Simulation summary

With HSE06@PBE, we obtain for a 2D sheet of GeBiSbTe₄ (remark: doubtful) an E_vac − E_CBM of 4.03 eV.
With PET-OMat-S (machine-learned potential), we obtain for orthorhombic hafnium vanadium oxide (HfVO₄) (space group Pmn2₁) (remark: without LO-TO splitting) a highest phonon wavenumber at q = 0 (without LO–TO splitting) of 686 cm^-1.
With DFT (PBEsol), we obtain for hexagonal CuGaSe₂ (copper gallium diselenide) (space group P6₃/mmc) (+1.5% biaxial strain in the (0001) plane) a strain-induced change in total energy of 2.752 meV atom⁻¹ and a mean biaxial stress (tension positive) of 1.332 GPa.
With DFT (PBE), we obtain for Bi2OTe2 (space group P4/nmm) a computed E_gap of 0.51 eV.
Measurements on BiFeO3 (R3c) find a volume of 12.47 Å³/atom (295 K, diffraction). With DFT (PBEsol), we obtain for rhombohedral bismuth ferrite a cell volume per atom of 12.1 Å³ per atom.
Experimentally, CaTiO3 (perovskite, Pnma) has a density of 4.01 g/cm³ (from specific gravity). Calculations on CaTiO3 (space group P4mm) with DFT (PBE) yield a mass density of 3.542 g cm⁻³, a mean NN distance of 1.962 Å, a cell parameter a of 3.770 Å, a unit-cell parameter c of 4.483 Å and an average Ca-site bond length (12 nearest neighbors) of 2.811 Å.
Calculations on antiperovskite tetracobalt nitride (+2.4% uniaxial strain along [111], other dimensions held) with SevenNet-l3i5 (machine-learned potential) yield a strain-induced change in total energy of 4.700 meV atom⁻¹ and an axial stress under uniaxial loading (tensile positive) of 5.945 GPa.
With DFT (PBE), we obtain for hexagonal ScBe₂N₂Cl (space group P6̄m2) (remark: doubtful: the gap is so narrow that the bands may be inverted) a harmonic average of the effective mass of holes over crystal directions of 0.946 m0.
With BKS (force field), we obtain for orthorhombic tridymite (silica) (space group C222₁) (+1.6% uniaxial strain along [100]) a frequency of the lowest Γ-point optical mode (negative values denote imaginary frequencies) of 32.30 cm^-1.
With DFT-LDA, we obtain for monoclinic Mn₃Ni₃Sn₂ intermetallic (space group Pm) (+2.4% uniaxial strain along [100]) an electronic density of states near the Fermi level (within about 0.2 eV) of 0.783 states/eV per atom, a near-EF spin polarization of -2.43 % and a maximum atom-resolved spin moment of 3.320 μB.
With DFT (PBEsol), we obtain for orthorhombic TaMoCo₂ intermetallic (space group Cmmm) (+2.4% shear strain between [001] and [100]) (remark: without LO-TO splitting) a highest phonon wavenumber at q = 0 (without LO–TO splitting) of 265 cm^-1.
Experimentally, AgTlSe2 (P-31m) has a volume of 28.01 Å³/atom (diffraction). With DFT (PBEsol), we obtain for AgTlSe2 (space group R3m) a cell volume per atom of 28.4 Å³ per atom.
Calculations on monoclinic CoNi₂Cu intermetallic (space group C2/m) (+1% biaxial strain in the (001) plane) with DFT-LDA yield an electronic density of states near the Fermi level (within about 0.2 eV) of 1.119 states/eV per atom, an average Fermi velocity of 2.506 10⁵ m/s, a near-EF spin polarization of -67.95 % and a maximum atom-resolved spin moment of 1.571 μB.
With BLYP, we obtain for Sn2CSi (space group P-4m2) (remark: doubtful) an electronic density of states near the Fermi level (within about 0.2 eV) of 0.099 states/eV per atom.
In the lab, unstrained Fe3O4 (Fd-3m) shows an ordered moment of 3.6 μB (single crystal, for Fe, 298 K, B (octahedral) site, possibly 1.2% Ti, room temperature uncertain). Calculations on magnetite (Fe3O4) (space group Fd-3m) (-2.4% uniaxial strain along [111]) with DFT (PBE) (remark: not the ground state; doubtful: the cells may be in different spin or electronic states, so their differences needn't come from the stated change) yield an electronic density of states near the Fermi level (within about 0.4 eV) of 0.915 states/eV per atom, a near-EF spin polarization of -45.42 %, a maximum atom-resolved spin moment of 3.834 μB, a strain-induced change in total energy of -21.06 meV atom⁻¹ and an axial stress under uniaxial loading (tensile positive) of -2.439 GPa.
With SCAN, we obtain for trigonal ordered CrSe₀.₅Te₀.₅ (space group P3̄m1) (remark: doubtful: it includes the strain energy of another functional's geometry) a formation energy of -0.54 eV atom⁻¹.
With PBE+D2, we obtain for AlB3N4 (space group Imm2) (at 2 GPa) a computed min. direct gap of 2.667 eV.
With DFT-LDA, we obtain for rhombohedral CoCu intermetallic (space group R3̄m) an electronic density of states near the Fermi level (within about 0.4 eV) of 0.973 states/eV per atom, a near-EF spin polarization of -66.28 % and a maximum atom-resolved spin moment of 1.615 μB.
In the lab, Mg3Bi2 (P-3m1) shows a bulk modulus of 37 GPa (trigonal CaAl2Si2-type, 300 K, equation of state fit to powder XRD). Calculations on alpha-magnesium bismuthide with PBEsol+SOC yield a bulk modulus B of 37 GPa.
Calculations on tetragonal TiNbCo₄Al₂ intermetallic (space group P4̄m2) (+1% biaxial strain in the (001) plane, other dimensions held) with PET-OMat-S (machine-learned potential) yield a strain-induced change in total energy of 3.366 meV atom⁻¹ and a mean biaxial stress (tension positive) of 4.036 GPa.
With DFT (PBEsol), we obtain for GeSi11 (space group Cm) a cell parameter a of 14.32 Å, a unit-cell parameter b of 3.839 Å, a unit-cell parameter c of 9.189 Å, a mass density of 2.609 g cm⁻³, a mean NN distance of 2.351 Å and a lattice angle β of the conventional cell of 106.0 deg.
Calculations on W4SSe6Te (space group Cm) (-1.5% biaxial strain in the (100) plane) with rev-vdW-DF2 yield a computed E_gap of 0.89 eV.
With PBE+D3(BJ), we obtain for monoclinic InSbS₃ (space group C2/m) a cell volume per atom of 22.7 Å³ per atom.
Calculations on tetragonal MnFe₂Al intermetallic (space group I4/mmm) (at 12 GPa) with DFT (PBEsol) yield a maximum atom-resolved spin moment of 2.047 μB.
Calculations on orthorhombic tungsten niobium oxide (WNb₃O₈) (space group Pmmm) with PET-OMat-S (machine-learned potential) yield a Hill shear modulus of 86.76 GPa, a Hill-averaged Young's modulus of 231.2 GPa, a ν (Hill average) of 0.332, an isotropic aggregate VP of 7.211 km/s, a polycrystalline shear wave velocity of 3.615 km/s and a ΘD (elastic) of 522.8 K.
Calculations on HP3-silicon disulfide with DFT (PBEsol) yield a computed min. direct gap of 2.982 eV.
Calculations on hexagonal ordered MoS₁.₅Se₀.₅ (space group P6̄m2) (P-6m2 order with 15% unlike pairs) with r2SCAN meta-GGA (remark: doubtful: it includes the strain energy of another functional's geometry) yield an energy relative to the P3m1 ordering of 2.176 meV atom⁻¹.
Calculations on trigonal ordered Sn₀.₃₇₅Ge₀.₃₇₅Si₀.₂₅ (space group P3m1) (at 6 GPa) with DFT-LDA yield a computed E_gap of 0.00 eV.
With PET-MAD-S 1.6 (machine-learned potential), we obtain for monoclinic Ti₈CN₃ (space group P2/m) a Hill shear modulus of 120.5 GPa, a Hill-averaged Young's modulus of 300.0 GPa, a ν (Hill average) of 0.245, an isotropic aggregate VP of 8.582 km/s, a polycrystalline shear wave velocity of 4.990 km/s and a ΘD (elastic) of 710.4 K.
Calculations on monoclinic Cd₄BeSe₂Te₃ (space group Cm) (-1% uniaxial strain along [001]) with PBEsol+D3(BJ) yield a computed E_gap of 0.58 eV.
With r2SCAN+D4, we obtain for orthorhombic ordered Ga₀.₅Al₀.₅Sb (space group Pmn2₁) a frequency of the lowest Γ-point optical mode (negative values denote imaginary frequencies) of 57.57 cm^-1.
Calculations on monoclinic niobium tungsten vanadium oxide (NbWV₂O₈) (space group P2/m) (+1% uniaxial strain along [100]) with DFT (PBE) yield a maximum first-shell bond length around vanadium of 2.024 Å and an average strain perpendicular to the loading direction of -0.390 %.